Simulation summary

Within hybrid DFT (HSE06), the (112̄0) facet of HgTiN₂ (P3m1) (film 5.1 angstroms in thickness) is found to have a calculated min. direct gap of 2.557 eV. Within MACE-MPA-0 (machine-learned potential), Al₂InP₂As (Cm) is found to have a Voigt–Reuss–Hill shear modulus of 35.77 GPa, a Young's modulus E in the Hill approximation of 93.70 GPa, a highest Γ-point phonon frequency of the simulation cell of 410.5 cm^-1 and a ΔH_mix relative to In₃P₂As (Cm) and Al₃P₂As (Cm) of 19.91 meV per atom. Within r2SCAN+rVV10, the (112̄0) facet of InGaNAs (P3m1) (film 7.5 angstroms in thickness) is found to have an E_vac − E_CBM of 4.51 eV. Experimentally, In (I4/mmm) has a mean surface energy of 0.63 J/m² (generally measured just below the melting point). The (0001) surface of In (R-3m) (14.2 Å film) was studied in PET-OMat-S (machine-learned potential), where its surface energy γ equals 0.26 J m-2. Within DFT-PBE, Mg substituting for Bi in a sheet of BiSbSe3 (1 in 4) (remark: doubtful: it includes the strain energy of another functional's geometry) is found to have a ΔE_sub of -0.98 eV. As measured, undoped ZnGeN2 (beta-NaFeO2-type orthorhombic, Pna21) has a band gap of 3.4 eV (powder, UV-vis diffuse reflectance). A bismuth atom occupying a germanium lattice site (BiGe) in zinc germanium nitride (R3m) (1 of 7 replaced) was studied in DFT-PBEsol, where its calculated max. energy gap near EF equals 0.972 eV and its calculated highest occupied to lowest unoccupied eigenvalue gap equals 0.000 eV. Within DFT-PBEsol, the (101) surface of Na2Au (I4/mcm) (11.0 Å film) is found to have a work function Φ of 2.86 eV. Within DFT-PBEsol, the (010) facet of SnGe₃Se₂Te₂ (Cm) (film 6.2 angstroms in thickness) is found to have a mean nearest-neighbor separation of 2.596 Å, a film thickness t from the outermost nuclear positions of 4.238 Å and a minimum distance between any two atoms of 2.346 Å. Within DFT-PBE, a neutral N vacancy in Y3AlN4 (P-43m) (32-atom cell, from the pure elements) (remark: doubtful: it includes the strain energy of another functional's geometry) is found to have an E_f of 2.78 eV. Neutral aluminum on the indium site (AlIn) in Cu₂InAlO₄ (P3̄m1) (32-atom cell, chemical potentials of the pure elements) was studied in PET-OMat-S (machine-learned potential), where its E_f equals -4.07 eV. Within MACE-MPA-0 (machine-learned potential), Sc₂TiSiO₇ (Cm) is found to have a Voigt–Reuss–Hill shear modulus of 58.26 GPa, a Young's modulus E in the Hill approximation of 153.2 GPa, a highest Γ-point phonon frequency of the simulation cell of 923.6 cm^-1, a ΔH_mix relative to Sc₂Si₂O₇ (C2/m) and Sc₂Ti₂O₇ (C2/m) of 11.66 meV per atom, a Poisson's ratio νH in the Hill approximation of 0.314 and a longitudinal sound velocity vl (polycrystalline) of 8.056 km s⁻¹. Within DFT-PBEsol, a neutral Zr vacancy in monoclinic ZrO2 (P21/c) (24-atom cell, Zr-rich) is found to have an E_f of 16.70 eV. Within DFT-PBE, the (100) surface of LaPd2Ge2 (I4/mmm) (4.3 Å film) is found to have a DOS near EF (about ±0.2 eV) of 0.816 states/eV per atom. A thin (100)-oriented layer of SrAl₄ (thickness of about 11 Å, with substitution of the outermost Al by In) was studied in DFT-PBEsol, where its work function Φ equals 3.87 eV. Within DFT-PBEsol, a neutral titanium monovacancy (VTi) (site 1 of 2) in HfWTi₂O₈ (Cmm2) (periodic cell with 24 atoms) is found to have a mean radial displacement of the defect's first coordination shell (positive outward) of 0.157 Å and a largest displacement magnitude among host-lattice atoms of 0.243 Å. Within DFT-PBEsol, the (110) facet of rock-salt hafnium monocarbide (Fm3̄m) (film 8.1 angstroms in thickness) is found to have a DOS near EF (about ±0.2 eV) of 0.409 states/eV per atom. Mg substituting for Hf in AlB2-type HfB2 (P6/mmm) (12.5% Mg) was studied in DFT-PBE, where its DOS near EF (about ±0.4 eV) equals 0.127 states/eV per atom. Within DFT-PBE, a neutral W-on-Hf antisite (site 1 of 2) in Hf2Nb3WN6 (P3m1) (48-atom cell) is found to have a mean radial displacement of the defect's first coordination shell (positive outward) of -0.043 Å and a largest displacement magnitude among host-lattice atoms of 0.046 Å. As measured, Mn2V2O7 (phase not stated) has an electron affinity of 3.9 eV (film, n-type, undoped, UPS and optical gap). The (110) facet of manganese pyrovanadate (C2/m) (film 15.0 angstroms in thickness) was studied in DFT-PBEsol, where its E_vac − E_CBM equals 5.08 eV. Within rev-vdW-DF2, a sheet of SnZnS2 (R3m) (2 layers) is found to have an energy of cleavage of 0.30 J m-2. Nb2AlC MAX phase (P63/mmc) was studied in DFT-PBEsol, where its DOS near EF (about ±0.4 eV) equals 0.355 states/eV per atom. Hf₂TaNbTi₄O₁₆ (Imm2) was studied in DFT-PBE (remark: doubtful: it includes the strain energy of another functional's geometry), where its ΔHf equals -3.07 eV per atom. The (001) facet of rock-salt rubidium bromide (Fm3̄m) (film 10.2 angstroms in thickness) was studied in DFT (LDA), where its E_vac − E_CBM equals 1.21 eV. Within DFT-PBEsol, the (010) facet of GeSi₂N₄ (P2₁/m) (film 4.4 angstroms in thickness) is found to have an E_vac − E_CBM of 5.31 eV. A hafnium atom occupying an yttrium lattice site (HfY) in yttrium trifluoride (Pm3̄m) (1 of 8 replaced) was studied in PET-OMat-S (machine-learned potential), where its ΔE_sub equals 2.58 eV. Mo2TeS3 (Cm) was studied in PBE+D3(BJ), where its volume per atom equals 19.0 Å³/atom. The (112̄0) facet of Y₄AgHg₂In (R3̄m) (film 12.9 angstroms in thickness) was studied in DFT-PBEsol, where its work function Φ equals 3.66 eV. In the lab, MgGeO3 (Pbca) shows an optical gap of 5.68 eV (polycrystal, 295 K, diffuse reflectance). ilmenite-type MgGeO3 (R-3) was studied in HSEsol, where its calculated min. direct gap equals 5.778 eV. Within PBE+D3(BJ), Ti₂AsPCl₂ (Pm) is found to have a calculated electronic band gap of 0.63 eV. Within DFT (LDA), the (111) facet of diamond (carbon) (14.4 Å thick hydrogen-passivated film) is found to have an ionization energy of 3.73 eV. Within PBE+D3(BJ), a 2D slab of 1T-SnSSe (3-layer stack) (remark: doubtful) is found to have an ionization energy of 6.34 eV. The (11-20) surface of Al4P2AsSb (R3m) (8.0 Å film) was studied in HSEsol, where its E_vac − E_CBM equals 4.18 eV.